First-principles data

| compound | symmetry | case | functional | theoretical band gap [eV] | measured |
|---|---|---|---|---|---|
| ordered Ga0.125Al0.875N | Cm | - | rSCAN | 4.44 | - |
| GaAlO3 | R-3 | R-3 atomic arrangement with 38% mixed pairs | PBE0@PBE | 6.60 | GaAlO3 (alloy, R-3c): band gap = 6.45 eV (film, XPS energy-loss onset) |